orthorhombic Ta₂Ni₂GeSi (Pmc2₁)
functional: rev-vdW-DF2
theoretical bandgap energy: 0.00 eV

cubic LaYAgZn (F4̄3m)
functional: HSEsol
theoretical bandgap energy: 0.00 eV

Fe3Co2Ni (P3m1), (11-20) surface, 7.3 Å film
functional: hybrid DFT (HSE06)
remark: not the ground state
theoretical bandgap energy: 0.00 eV

hexagonal RhSn (P6₃/mmc)
functional: DFT-LDA
theoretical bandgap energy: 0.00 eV

monoclinic MgY₂HfO₆ (P2₁/c), (010)-oriented surface, 11.3 Å thick film
functional: HISS
theoretical bandgap energy: 5.38 eV

tetragonal Ca₂MgAu (P4/mmm), (110)-oriented surface, 10.2 Å thick film
functional: sX-LDA
theoretical bandgap energy: 0.00 eV

tetragonal Ti₅Mo₃ (P4/mmm), (110)-oriented surface, 6.7 Å thick film
functional: hybrid DFT (HSE06)
theoretical bandgap energy: 0.00 eV
experimental value: bulk Ti0.625Mo0.375 (alloy, bcc, Im-3m): band gap = 0 eV (a metal, no gap)

Sc2ZnGa (Fm-3m), (110) surface, 4.7 Å film
functional: HISS
theoretical bandgap energy: 0.00 eV

tetragonal Mg₇Sn (I4/mmm)
functional: hybrid DFT (HSE06)
theoretical bandgap energy: 0.00 eV

monoclinic K₅AuCl₄ (C2/m), (010)-oriented surface, 8.9 Å thick film
functional: DFT (PBEsol)
theoretical bandgap energy: 3.42 eV

tetragonal Ti₃Au₄Al (I4/mmm), (100)-oriented surface, 8.8 Å thick film
functional: HISS
theoretical bandgap energy: 0.00 eV

monoclinic Sb₂AsSe₂ (C2/m), nanosheet, N = 2 layers
functional: HSE12s+SOC
theoretical bandgap energy: 0.81 eV

Pb2FeTaO6 (I4/m), (100) surface, 11.2 Å film
functional: hybrid DFT (HSE06)
remark: not the ground state; doubtful: the cells may differ in a second way, such as a distortion that only some of them made, so their differences needn't come from the stated change
theoretical bandgap energy: 2.82 eV

tetragonal LaPdCuSn₂ (P4/nmm)
functional: hybrid DFT (HSE06)
theoretical bandgap energy: 0.00 eV

tetragonal Hf₂NbGa (P4/mmm)
functional: WC
theoretical bandgap energy: 0.00 eV

RhPt, (10-11) film, about 9 Å thick ({533} on the underlying cubic axes), with Ag for the outermost Pt
functional: DFT (PBEsol)
theoretical bandgap energy: 0.00 eV

orthorhombic Ca₃PbH₂ (Cmcm), (110)-oriented surface, 13.9 Å thick film
functional: DFT-LDA
theoretical bandgap energy: 0.00 eV

PbSnS₂, (101̄0)-oriented slab, parent-cubic {211} orientation, thickness of about 8 Å, with replacement of the outermost lead by zinc
functional: hybrid DFT (HSE06)
theoretical bandgap energy: 0.98 eV

rhombohedral CaSn₂Bi₂ (R3̄m), (101̄1)-oriented surface, 11.6 Å thick film
functional: hybrid DFT (HSE06)
theoretical bandgap energy: 0.00 eV

orthorhombic RhNi₃Si₂ (Pmc2₁), (010)-oriented surface, 20.7 Å thick film
functional: r2SCAN+rVV10
theoretical bandgap energy: 0.00 eV

stannite Ag₂CdGeSe₄ (I4̄2m), (100)-oriented surface, 11.7 Å thick film
functional: HISS+SOC
theoretical bandgap energy: 1.84 eV

tetragonal MgCd₄O₅ (I4/m), (001)-oriented surface, 9.2 Å thick film
functional: HSE12
theoretical bandgap energy: 2.02 eV

orthorhombic In₄GaN₅ (Imm2)
functional: hybrid DFT (HSE06)
theoretical bandgap energy: 0.81 eV
experimental value: Ga0.2In0.8N (alloy, P63mc): band gap = 0.98 eV (film, 10 K, photoluminescence)

tetragonal BaIr₄Ge₆ (I4̄2m), (001)-oriented surface, 4.5 Å thick film
functional: hybrid DFT (HSE06)
theoretical bandgap energy: 0.00 eV

L12 Cu₃Zn
functional: LDA (VWN)
theoretical bandgap energy: 0.00 eV

monoclinic Zr₂Ti₃Ge₄ (P2₁/c), (100)-oriented surface, 13.0 Å thick film
functional: DFT (PBEsol)
theoretical bandgap energy: 0.00 eV

orthorhombic BiSbV₂O₈ (Pnc2)
functional: hybrid DFT (HSE06)
theoretical bandgap energy: 3.28 eV

MgAgCu2 (I4/mmm), (100) surface, 9.6 Å film
functional: hybrid DFT (HSE06)
theoretical bandgap energy: 0.00 eV

tetragonal AgGa₂AsSe₂ (I4̄m2), (100)-oriented surface, 8.0 Å thick film
functional: DFT (r2SCAN)
remark: doubtful: the gap is so narrow that the bands may be crossed or inverted
theoretical bandgap energy: 0.02 eV

MoRu₃Si₂, (110)-oriented slab, thickness t ≈ 8 Å (ordered-cell indices), Pt substitution at the outermost Ru sites
functional: hybrid DFT (HSE06)
theoretical bandgap energy: 0.00 eV

hexagonal LaRu (P6₃/mmc)
functional: hybrid DFT (HSE06)
theoretical bandgap energy: 0.00 eV

orthorhombic VNi₅ (Cmmm), (100)-oriented surface, 7.0 Å thick film
functional: r2SCAN+rVV10
theoretical bandgap energy: 0.00 eV